Crystal & Symmetry & measured & Functional & Result \\
\hline
monoclinic MgBaSi & P2$_1$/m & - & r2SCAN meta-GGA & calculated band gap E$_g$ 0.15 eV \\
rhombohedral GaAlB$_2$O$_6$ & R$\bar{3}$ & - & HSE06 hybrid DFT & calculated smallest valence-to-conduction band separation at the same k-point 7.06 eV; density ρ 4.33 g cm⁻³; E$_{hull}$ (compound itself excluded from the hull) 12 meV atom⁻¹ \\
Rb2MnPdBr6 & P4/mbm & - & r2SCAN+U+rVV10 & E$_f$ -1.31 eV atom⁻¹ \\
orthorhombic ScKBr$_4$ & Cmc2$_1$ & - & r2SCAN meta-GGA & E$_f$ -1.94 eV atom⁻¹ \\
hexagonal WTi$_2$B$_2$C$_2$ & P$\bar{6}$m2 & - & r2SCAN+rVV10 & cell volume per atom 9.4 Å3/atom \\
WMnP & Pnma & - & r2SCAN meta-GGA & highest magnetic moment on any atom 2.10 Bohr magnetons; magnetization 0.00 T; unsigned degree of spin polarisation at E$_F$ 0.0 %; energy gain of the FM state over the most stable alternative spin configuration -99 meV per magnetic atom \\
tetragonal VKO$_2$ & I$\bar{4}$2d & - & r2SCAN meta-GGA & highest magnetic moment on any atom 1.46 Bohr magnetons; magnetization 0.38 T; energy gain of the FM state over the most stable alternative spin configuration 16 meV per magnetic atom \\
monoclinic Al$_3$AgTe$_5$ & P2$_1$ & - & r2SCAN meta-GGA & cell volume per atom 31.5 Å3/atom \\
MgZr2N & P63/mmc & - & r2SCAN+rVV10 & cell volume per atom 18.0 Å3/atom \\
orthorhombic thallium cadmium chloride (TlCdCl$_3$) & Pnma & TlCdCl3 (phase not stated): density = 5.31 g/cm³ & r2SCAN meta-GGA & density ρ 5.27 g cm⁻³; E$_{hull}$ (compound itself excluded from the hull) -21 meV atom⁻¹; E$_{coh}$ per atom 2.74 eV atom⁻¹ \\
triclinic LaB$_2$O$_4$Cl & P$\bar{1}$ & volume = 13.53 Å³/atom (diffraction) & DFT (PBE) & cell volume per atom 13.9 Å3/atom \\
orthorhombic ordered Mg$_{0.5}$Cd$_{0.5}$Se & Cmmm & - & HSE06 hybrid DFT & calculated smallest valence-to-conduction band separation at the same k-point 2.58 eV \\